Calculated properties

Calculations on TiNi₃ZnSiO₈ (R3m) with rigid-ion Morse (force field) yield a bulk modulus B0 of 178 GPa.

With LDA, we obtain for a sheet of Hf2Te3S3 (Pm) (2 layers) a calculated band gap of 0.0 eV.

Calculations on Ge_In in AlInO₃ (R32) (1 out of 8) with PET-OMat-S (machine-learned potential) yield a ΔE_sub of 0.8 eV.

With PBEsol, we obtain for CuAl (R3̄m) a cell parameter a of 2.743 angstrom and a unit-cell edge length c of 12.16 angstrom.

With PBEsol, we obtain for Nb_Sn in SnSrN₂ (P4/nmm) (1 out of 8) (remark: doubtful: it includes the strain energy of another functional's geometry) a ΔE_sub of -3.1 eV.

With rev-vdW-DF2, we obtain for a freestanding sheet of brucite MgH₂O₂ (P3̄m1) (2L) a cleavage energy of 0.5 J/m2.

Calculations on hexagonal diamond elemental silicon with HSE06 yield a calculated band gap of 1.0 eV. When Si (P63/mmc) is measured, the band gap is 1.2 eV (4-layer polytype, optical transmission).

With PBE+D3(BJ), we obtain for S_Se× (site 3 of 3) in ordered TaSe₁.₅S₀.₅ (P3m1) (supercell of 24 atoms) a D(E) averaged from about 0.4 eV below to about 0.4 eV above EF of 0.481 states/eV per atom.

Calculations on Al₃Cu (101̄0) (P3̄m1) (9.7 Å slab) with PBE yield a calculated band gap of 0.0 eV.

With r2SCAN+rVV10, we obtain for MnSb₂F₁₂ (P1̄) a cell parameter a of 4.986 angstrom, a lattice parameter b of 5.486 angstrom, a unit-cell edge length c of 8.543 angstrom, a density ρ of 4.395 g/cm^3, a mean NN distance of 1.910 angstrom and a mean interlayer distance of 8.150 angstrom. Experiment gives MnSb2F12 (P-1) a = 5.173, b = 5.549, c = 8.882 Å (single crystal, single-crystal X-ray diffraction, on the paper's own axes).

With LDA, we obtain for ordered Hf₀.₅Zr₀.₅Se₂ (P3̄m1) a calculated energy separation between the highest filled and lowest empty states of 0.064 eV.

Calculations on In₃PAsSb (Imm2) with PBE yield an E_form of -0.2 eV per atom.

Calculations on a thin (010)-oriented layer of ditantalum pentoxide (Ta₂O₅) (roughly 13 Å in thickness, outermost O sites occupied by Se) with PBE yield a mean NN distance of 2.123 angstrom, a vertical height h between the lowest and highest atoms of 13.83 angstrom and a nearest-neighbour distance from a substitution site to the rest of the slab of 2.579 angstrom.

With PBEsol, we obtain for Mn_Sn× in SnTi₂MnO₆ (R3) (vs. pure elements, 40 atoms/cell) an energy of formation of -0.3 eV.

Calculations on In₂Sr (P6₃/mmc) with PBE yield a D(E) averaged from about 0.2 eV below to about 0.2 eV above EF of 0.145 states/eV per atom.

With PBEsol, we obtain for Ni₃Ru (100) (Pmmn) (8.2 Å slab) a D(E) averaged from about 0.2 eV below to about 0.2 eV above EF of 1.715 states/eV per atom.

With PBE, we obtain for Ge substituting for Ga in GaAlO3 (R32) (12.5% Ge) a total spin magnetic moment of the cell of 0.926 μB and a maximum local spin moment of 0.244 μB.

Calculations on the (110) surface of α-WB (I41/amd) (6.7 Å film) with r²SCAN yield a D(E) averaged from about 0.4 eV below to about 0.4 eV above EF of 0.412 states/eV per atom.

With PBEsol, we obtain for a thin (110)-oriented layer of cobalt monoaluminide (CoAl) (roughly 8 Å in thickness, outermost Al sites occupied by Pt) a D(E) averaged from about 0.2 eV below to about 0.2 eV above EF of 1.124 states/eV per atom, a degree of spin polarisation around EF of -52.88 % and a maximum local spin moment of 1.435 μB.

With r²SCAN, we obtain for As_O (site 2 of 4) in monoclinic aluminum orthoniobate (1 out of 32) (remark: doubtful) a total spin magnetic moment of the cell of 1 μB and a maximum local spin moment of 0.288 μB.

With r2SCAN+D3(BJ), we obtain for TaHfS₂Te₂ (P2/m) a calculated band gap of 0.0 eV.

With PBEsol, we obtain for Li₄C₂S₅O (P1) (remark: doubtful: the cell and its end members may not have kept one structure) a mixing energy relative to Li₂CO₃ and Li₂CS₃ in the C2/c structure of 16.14 meV/atom.

With PBE, we obtain for ordered Hf₀.₈Zr₀.₂N (R3̄m) a cell parameter a of 3.215 angstrom and a unit-cell edge length c of 39.41 angstrom.

With r2SCAN+D3(BJ), we obtain for Ga₃Te₂Se (C2/m) a mean Se–neighbor distance (3 nearest neighbors) of 2.498 angstrom.

Calculations on a freestanding sheet of ordered W₀.₅Mo₀.₅O₃ (Pm) (1-layer-thick film) with vdW-DF-C09 yield an E_form of -2.1 eV per atom.

Calculations on Al_Rh× in Al₂RhIr (P4/mmm) (supercell of 32 atoms) with r²SCAN yield a D(E) averaged from about 0.4 eV below to about 0.4 eV above EF of 0.298 states/eV per atom.

Calculations on Ge_C (site 1 of 2) in graphite (carbon) (P6₃/mmc) (1 out of 36) with rev-vdW-DF2 yield a cell parameter a of 2.490 angstrom, a unit-cell edge length c of 6.830 angstrom, an average distance from the dopant site to its 3 nearest neighbors of 1.805 angstrom and a relative change in volume per atom of 5.421 %.

With PBEsol+D3, we obtain for ordered GaP₀.₄As₀.₆ (112̄0) (R3m) (5.9 Å slab) a calculated band gap of 0.2 eV. Measurements on bulk GaP0.4As0.6 (alloy, F-43m) find a band gap of 1.91 eV (300 K).

With PBEsol, we obtain for HfZr3Si4Se4 (I4mm) a mixing energy relative to ZrSiSe and HfSiSe in the P4/nmm structure of 0.033 meV/atom.

With HSE06, we obtain for β-tritin tetranitride (0001) (6.9 Å slab) a VBM depth below vacuum of 5.8 eV. Experiment gives Sn3N4 (Fd-3m) an ionisation energy of 5.9 eV (film).

Calculations on a freestanding sheet of BiSbSe₃ (R3m) (2L) with MS2 (remark: doubtful) yield a VBM depth below vacuum of 5.4 eV.

Calculations on L12 PdFe₃ with revPBE yield a magnetic moment per atom of 2.1 μB per atom.